{"formula": "Pd", "sg": "Fm-3m", "case": "+0.5% uniaxial strain along [111]", "experiment": "unstrained Pd (Fm-3m): volume = 14.71 Å³/atom (diffraction)", "xc": "r2SCAN meta-GGA", "volume [Å³/atom]": 15.0}
{"formula": "cubic Si3Sb4", "sg": "Fd-3m, #227", "xc": "DFT (PBEsol)", "volume [Å³/atom]": 25.6}
{"formula": "rhombohedral CdZn2Al2O6", "sg": "R3m, #160", "xc": "SevenNet-0 (machine-learned potential)", "volume [Å³/atom]": 11.5}
{"formula": "monoclinic ordered Sn0.125Si0.875", "sg": "Cm, #8", "xc": "r2SCAN meta-GGA", "volume [Å³/atom]": 21.7}
{"formula": "rhombohedral PbCd3S4", "sg": "R3m, #160", "xc": "SevenNet-0 (machine-learned potential)", "volume [Å³/atom]": 28.2}
{"formula": "monoclinic ordered Hf0.5Ti0.5IrSi2", "sg": "Pm, #6", "case": "-1% strain applied along the [010] axis", "xc": "rVV10", "volume [Å³/atom]": 15.1}
{"formula": "tetragonal Ta5Ti2Ru7", "sg": "P4/mmm, #123", "case": "biaxial ε∥ = -0.75%, (001) plane", "xc": "PET-OMat-S (machine-learned potential)", "volume [Å³/atom]": 15.5}
{"formula": "orthorhombic W2PtNi", "sg": "Pmmm, #47", "xc": "PET-OMat-S (machine-learned potential)", "volume [Å³/atom]": 14.6}
{"formula": "hexagonal ordered InGa0.5Al0.5S3", "sg": "P-6m2, #187", "case": "at p = 1 GPa", "xc": "r2SCAN meta-GGA", "volume [Å³/atom]": 20.7}
{"formula": "FeNbS2Se2", "sg": "P-6m2", "xc": "rVV10", "volume [Å³/atom]": 19.7}
{"formula": "trigonal Co2NiSi6", "sg": "P-3m1, #164", "case": "biaxial ε∥ = -1.5%, (0001) plane", "xc": "DFT (PBEsol)", "volume [Å³/atom]": 12.3}
{"formula": "tetragonal LaOF", "sg": "P4/nmm", "case": "-1.2% uniaxial strain along [110]", "experiment": "unstrained LaOF (P4/nmm): volume = 16.32 Å³/atom (diffraction)", "xc": "MACE-MPA-0 (machine-learned potential)", "volume [Å³/atom]": 16.3}
{"formula": "tetragonal ZrMn4Al8", "sg": "I4/mmm, #139", "case": "at p = 6 GPa", "xc": "vdW-DF-cx", "volume [Å³/atom]": 13.6}
{"formula": "CdSnO2", "sg": "P4/nmm", "case": "at 1.5 GPa", "xc": "PET-OMat-S+D3(BJ) (machine-learned potential)", "volume [Å³/atom]": 15.5}
{"formula": "cubic PtPdSi", "sg": "F-43m, #216", "case": "+3% strain applied along the [001] axis", "xc": "rev-vdW-DF2", "volume [Å³/atom]": 15.6}
{"formula": "orthorhombic AuCu3Sn4", "sg": "Pmma, #51", "xc": "r2SCAN meta-GGA", "volume [Å³/atom]": 19.8}
{"formula": "hexagonal LaZn5", "sg": "P6/mmm, #191", "case": "biaxial ε∥ = -0.8%, (0001) plane", "experiment": "unstrained LaZn5 (P6/mmm): volume = 18.36 Å³/atom (296 K, diffraction)", "xc": "SevenNet-0 (machine-learned potential)", "volume [Å³/atom]": 18.4}
{"formula": "trigonal PdCo2", "sg": "P-3m1, #164", "xc": "DFT (PBE)", "volume [Å³/atom]": 12.6}
{"formula": "trigonal RbKGeF6", "sg": "P3m1, #156", "xc": "DFT (PBE)", "volume [Å³/atom]": 16.4}
{"formula": "Cs2Pt3S2Se2", "sg": "Fmm2", "case": "-2% biaxial strain in the (001) plane", "xc": "DFT (PBEsol)", "volume [Å³/atom]": 27.1}
{"formula": "hexagonal ordered Pd2Ge0.5Si0.5", "sg": "P-6, #174", "case": "biaxial ε∥ = -0.75%, (0001) plane", "xc": "MACE-MPA-0 (machine-learned potential)", "volume [Å³/atom]": 14.9}
{"formula": "cubic Na2O", "sg": "Pn-3m, #224", "experiment": "Na2O (Fm-3m): volume = 14.25 Å³/atom (diffraction)", "xc": "MS2", "volume [Å³/atom]": 20.7}
{"formula": "trigonal ordered CuIn0.5Al0.5O2", "sg": "P-3m1, #164", "case": "biaxial ε∥ = -2%, (10-10) plane", "xc": "PET-OMAD-S+D3(BJ) (machine-learned potential)", "volume [Å³/atom]": 11.3}
{"formula": "hexagonal MoB2", "sg": "P63/mmc, #194", "case": "at p = 16 GPa", "experiment": "MoB2 (P6/mmm) at ambient pressure: volume = 8.27 Å³/atom (diffraction)", "xc": "PW91", "volume [Å³/atom]": 8.8}